compound  symmetry  theory  energy of formation [eV per atom]  measured
cubic Au3 Na1 O4  Pm-3n, No. 223  DFT-r2SCAN  -0.5  -
cubic B3 Fe1 Rh10  Fm-3m, No. 225  DFT-r2SCAN  -0.2  -
trigonal Mg3 S1 Te2  P3m1, No. 156  r2SCAN+rVV10  -1.2  -
rhombohedral perovskite BiAlO3  -  r2SCAN+rVV10  -2.3  -
tetragonal As2 Ni4 Y1  P42/mnm, No. 136  DFT-r2SCAN  -0.6  -
monoclinic Al3 Mn4  C2/m, No. 12  DFT-r2SCAN  -0.2  -
orthorhombic In5 La1  Immm, No. 71  DFT-r2SCAN  -0.4  -
tetragonal As2 Ca1 Si1  I-42d, No. 122  DFT-r2SCAN  -0.7  -
hexagonal Fe1 Pt3  P-6m2, No. 187  DFT-r2SCAN  -0.2  Fe1 Pt3 (Pm-3m): formation enthalpy = -82.78 kJ/mol (high-temperature direct synthesis calorimetry)
mullite-type Bi2Al4O9  -  DFT-r2SCAN  -2.7  -
orthorhombic Ba1 Cu3 Ni2  Cmcm, No. 63  DFT-r2SCAN  0.0  -
orthorhombic Bi2 In2 Tm5  Cmce, No. 64  DFT-r2SCAN  -0.8  -
orthorhombic Al4 Ba1 S7  Pmn21, No. 31  DFT-r2SCAN  -1.5  -
trigonal S1 Se1 W1  P-3m1, No. 164  vdW-DF3-opt2  -0.7  -
monoclinic Cr5Te8  C2/m  DFT-r2SCAN  -0.4  -
ilmenite-type LiNbO3  R-3  DFT-r2SCAN  -2.8  LiNbO3 (hexagonal, R3c): formation enthalpy = -1365.2 kJ/mol, or -2.8299 eV/atom (298 K)
triclinic Fe4 Li8 O11  P1, No. 1  r2SCAN+U  -1.9  -
zinc-blende ZnS  F-43m, No. 216  DFT-r2SCAN  -1.0  formation enthalpy = -205.98 kJ/mol (298 K, more stable of two crystalline forms)
orthorhombic Na1 O4 V2  Pmmn, No. 59  r2SCAN+U  -2.4  -
orthorhombic As1 P1 Zn1  I212121, No. 24  DFT-r2SCAN  -0.2  -
trigonal N1 O2 Ti6  P-31m, No. 162  DFT-r2SCAN  -1.8  -
orthorhombic Co2 Fe1 O4  Imma, No. 74  DFT-r2SCAN  -1.4  -
tetragonal Fe2 Ga3 Mn4  I4/mmm, No. 139  DFT-r2SCAN  -0.1  -
cubic Co1 Ni1 Ti2  Fm-3m, No. 225  DFT-r2SCAN  -0.4  -
orthorhombic Co6 Cr1 Ga5  Cmmm, No. 65  DFT-r2SCAN  -0.1  -
orthorhombic O5 Sn2 Zn1  Cmcm, No. 63  DFT-r2SCAN  -1.7  -
GaSe2  P-1  r2SCAN+rVV10  -0.5  -
tetragonal Cd2 Hg1 Mg1 S4  I-42m, No. 121  r2SCAN+rVV10  -0.8  -
YMoF6  R-3  DFT-r2SCAN  -3.5  -
monoclinic Nb1 Te8 Ti4  Cm, No. 8  r2SCAN+rVV10  -0.8  -
SrCaGe  Pnma  DFT-r2SCAN  -0.7  -
AlTe  Fm-3m  vdW-DF-cx  -0.2  -